Calculated properties

AsI2F3 (I-4) | r²SCAN+D4 | E_f: -1.41 eV/atom
RbNbSe2 (P63/mmc, hexagonal) | HSE06+D3 | E_f: -1.19 eV/atom
wurtzite GaN (P63mc) | r2SCAN | E_f: -0.65 eV/atom [observed: formation enthalpy = -160 kJ/mol (298 K, thermochemical tables)]
PbO (P-43m) | r²SCAN+rVV10 | E_f: -1.14 eV/atom [observed: PbO (litharge (red), P4/nmm): formation enthalpy = -219 kJ/mol (298.15 K)]
VMoCo2B6 (Amm2, orthorhombic) | PBE | E_f: -0.49 eV/atom
SrNp2O6 (C2/c, monoclinic) | r2SCAN | E_f: -3.35 eV/atom
rubidium tellurite (Rb2TeO3) (C2/m, monoclinic) | r2SCAN | E_f: -1.60 eV/atom
TlYF6 (Amm2, orthorhombic) | optB86b-vdW | E_f: -3.06 eV/atom
TlSnTe2 (I-42m, tetragonal) | r2SCAN | E_f: -0.28 eV/atom
TmMgGa (P-62m, hexagonal) | PBE | E_f: -0.47 eV/atom
CuAlSiTe4 (I-4, tetragonal) | r²SCAN+rVV10 | E_f: -0.26 eV/atom
Rb3GdI6 (R3, rhombohedral) | PBE | E_f: -1.50 eV/atom
Gd2MnFeC4 (Pmm2, orthorhombic) | r2SCAN | E_f: -0.28 eV/atom
Gd2GaAsS2 (P-3m1, trigonal) | PBE | E_f: -1.42 eV/atom
Cs2C7N10 (P1, triclinic) | r²SCAN+rVV10 | E_f: -0.15 eV/atom
LaAgO2 (Pnma) | r²SCANh | E_f: -2.37 eV/atom